Computed values

Crystal; Space group; Case; expt.; Functional; Remark; Result
HfCo2Si; P4/mmm; -; -; PBEsol; -; average DOS within approximately ±0.4 eV of the Fermi level 0.692 states/eV per atom
Mn6ZnHgCN; P4/mmm; 2:2 superlattice; -; PBE; doubtful; net magnetization 1.6 Bohr magnetons per atom
MnP-type PdSi; -; -; volume = 14.51 Å³/atom (diffraction); r2SCAN; -; cell volume per atom 15 Å³ per atom
TaNbCN; Pmm2; 1:1 superlattice; -; PBE; -; "average DOS within approximately ±0.4 eV of the Fermi level 0.529 states/eV per atom; VRH shear modulus G 183.9 GPa; E_VRH 458.2 GPa; highest Gamma-point phonon wavenumber of the calculated cell 600.9 cm⁻¹"
TaVCo6; Cmme; 2:2 superlattice; -; MACE-MPA-0 (machine-learned potential); -; "VRH shear modulus G 91.64 GPa; E_VRH 240.0 GPa; Poisson's ratio (Voigt–Reuss–Hill average) 0.309; polycrystalline longitudinal elastic wave velocity vl 5.669 km/s; speed of sound (shear waves, polycrystal) 2.978 km/s; Debye temperature from elastic constants 436.0 K"
TiNbCN; P3m1; -; -; AM05; -; average DOS within approximately ±0.4 eV of the Fermi level 0.300 states/eV per atom
InAlPSb; P3m1; -; -; PBE; -; average DOS within approximately ±0.4 eV of the Fermi level 0.119 states/eV per atom
GeSSe; -; sheet, two layers, turned 180°, Se over S; -; HSE03; doubtful: the step to a band edge, which was taken from another method's bands, may not hold here; computed direct gap Eg,dir 0.924 eV
NbPbS2; P63/mmc; -; -; PBE; -; average DOS within approximately ±0.4 eV of the Fermi level 0.326 states/eV per atom
TaVCN; Pmm2; 2:2 superlattice; -; PBE; -; average DOS within approximately ±0.4 eV of the Fermi level 0.572 states/eV per atom
Hf2Mo2CN3; P3m1; -; -; PBE; -; cell volume per atom 11 Å³ per atom
Cs2CdPbF6; R-3m; 2:2 superlattice; -; PBEsol; -; hole effective mass (harmonic mean over directions) 1.637 mₑ